## Ba<sub>2</sub>LaNbO<sub>6</sub> (C2/m)
GGA-PBEsol results
ε(0): 49.5
lab value: static permittivity 45 (Hakki-Coleman resonator)